PET-OMAD-S (machine-learned potential) predicts that boron nitride (F-43m) has an E_form of -1.39 eV atom⁻¹. In experiments on it, the formation enthalpy is -266.9 kJ/mol (powder, 298.15 K, fluorine bomb calorimetry).
vdW-DF-cx gives the scandium aluminum nitride ScAlN2 (Cm) (remark: doubtful: it includes the strain energy of another functional's geometry) an E_form of -1.92 eV atom⁻¹.
PBE+D3(BJ) predicts that a 2D slab of YCI (C2/m) (1-layer slab) has an E_form of -1.05 eV atom⁻¹.
MACE-MPA-0 (machine-learned potential) predicts that Co6NiPtSi8 (R3) has an E_form of -0.55 eV atom⁻¹.
PET-OMat-S (machine-learned potential) gives GeSnSiN4 (Cm) an E_form of -0.18 eV atom⁻¹.
PET-OMat-S (machine-learned potential) gives the rubidium potassium platinum chloride RbKPtCl6 (F-43m) an E_form of -1.42 eV atom⁻¹.
GGA-PBEsol predicts that NiAl2 (P-3m1) has an E_form of -0.31 eV atom⁻¹.
revPBE+D3 gives MgNa2SiO4 (Pc) (remark: doubtful: it includes the strain energy of another functional's geometry) an E_form of -2.46 eV atom⁻¹.
DFT-LDA predicts that zinc-blende indium monoantimonide (remark: doubtful: it includes the strain energy of another functional's geometry) has an E_form of -0.06 eV atom⁻¹. Measurements on it find a formation enthalpy of -30.5 kJ/mol (cubic, 298 K).
GGA-PBE gives the lithium zinc cadmium phosphide Li2ZnCdP2 (P-4m2) an E_form of -0.51 eV atom⁻¹.
vdW-DF-cx predicts that WNbS3Te (Pmm2) has an E_form of -0.93 eV atom⁻¹.
DFT-LDA gives Sn2GeSi (P3m1) an E_form of 0.13 eV atom⁻¹.
PBE+D3(BJ) predicts that Mo4S7Se (P3m1) has an E_form of -0.96 eV atom⁻¹.
GGA-PBEsol gives the Ti-Nb-Al compound TiNb2Al9 (C2/m) an E_form of -0.42 eV atom⁻¹.
GGA-PBE predicts that AlNb2C MAX phase (P63/mmc) has an E_form of -0.58 eV atom⁻¹.
GGA-PBEsol predicts that Al4GaScIn2N8 (Cm) (remark: doubtful: it includes the strain energy of another functional's geometry) has an E_form of -0.92 eV atom⁻¹.